[PW91] Fe2Co2Pd3Ni [P2/m], -1.6% biaxial strain in the (001) plane: cell volume per atom = 12.8 Å3/atom
[PBE+D3(BJ)] I2 Mo1 P2 W1 [P-6m2]: heat of formation = 0.06 eV atom⁻¹
[PBE] ZnSnN2 [R3m]: cell volume per atom = 14.1 Å3/atom
[r2SCAN+D3(BJ)] Hf2 S3 Se3 Zr1 [P3m1], +1.5% biaxial strain parallel to (0001): hole effective mass mh* harmonically averaged over directions = 0.295 m_0, ΔE vs. the undeformed cell = 5.219 meV atom⁻¹, average in-plane normal stress (+ tensile, − compressive) = 2.325 GPa
[PBE] Hg1 S1 Sn1 Te1 [R3m] (remark: doubtful: the gap is so narrow that the bands may be crossed or inverted): calculated Eg = 0.05 eV
[PBEsol] simple cubic elemental bismuth: electronic density of states near the Fermi level (within about 0.2 eV) = 0.550 states/eV per atom, mean carrier speed at the Fermi energy = 16.98 10⁵ m/s
[PBE] Hf1 N3 Ti1 V1 [P3m1]: electronic density of states near the Fermi level (within about 0.2 eV) = 0.505 states/eV per atom
[RPBE] vacancy-ordered double perovskite Cs2PbCl6 [Fm-3m], +1.5% uniaxial strain along [111] (remark: doubtful): hole effective mass mh* harmonically averaged over directions = 2.246 m_0
[PW91] HfOs [Pm-3m], +2% biaxial strain in the (111) plane: cell volume per atom = 17.7 Å3/atom; vs measured: unstrained HfOs (Pm-3m): volume 16.99 Å³/atom (diffraction)
[PBEsol] PbSe, sheet, -0.5% uniaxial strain in its plane, at right angles to a shortest lattice vector: ΔE vs. the undeformed cell = 0.133 meV atom⁻¹, in-plane uniaxial stress (+ tensile, − compressive) = -0.174 N/m
[MS2] Al2 As3 Ga1 [P3m1], +0.8% strain applied along the [1-100] axis: hole effective mass mh* harmonically averaged over directions = 0.225 m_0, ΔE vs. the undeformed cell = 0.536 meV atom⁻¹, σ_uniaxial (tensile > 0) = 0.939 GPa
[PBEsol] Ni5 Pt1 Si3 [Amm2]: D_calc = 9.132 g/cc, average nearest-neighbor distance = 2.286 Å, shortest bond length from Pt to its first coordination sphere = 2.348 Å
[LDA] Ge4SSe3 [Pm], -0.5% uniaxial strain along [010]: calculated Eg (direct) = 0.881 eV
[PBEsol] AgPS2 [R-3]: heat of formation = -0.15 eV atom⁻¹
[AM05] Al1 Ba1 Si1 [P-6m2], -0.5% biaxial strain parallel to (0001) (remark: without LO-TO splitting): ω_max(Γ) = 429 1/cm
[PBE] Co1 Pt3 Si10 Ti1 [R3m]: cell volume per atom = 15.8 Å3/atom
[rev-vdW-DF2] Mo1 Se4 Zr1 [P-6m2]: cell volume per atom = 22.7 Å3/atom
[PBEsol+D3(BJ)] Al3 As4 Ga5 P4 [R3m]: calculated Eg (direct) = 1.054 eV
[RPBE] zincblende aluminium arsenide [F-43m], -1.5% strain applied along the [111] axis: hole effective mass mh* harmonically averaged over directions = 0.247 m_0
[optB88-vdW] Pt1 Se2 Ta1 Te2 [P2/m]: cell volume per atom = 27.1 Å3/atom
[HSE06@PBE] Al1 In1 Mg1 O4 [Imma], constrained to the CdInAlO4 lattice: calculated Eg (direct) = 3.511 eV
[SevenNet-0 (machine-learned potential)] Ir1 O8 Ru1 Ti2 [Cmm2]: bulk modulus = 222 GPa
[SevenNet-l3i5 (machine-learned potential)] silver indium oxide [P4/mmm]: heat of formation = -0.49 eV atom⁻¹
[LDA] wurtzite aluminium nitride, constrained to the GaN lattice: average nearest-neighbor distance = 1.926 Å, average of the 4 shortest interatomic distances from the Al site = 1.931 Å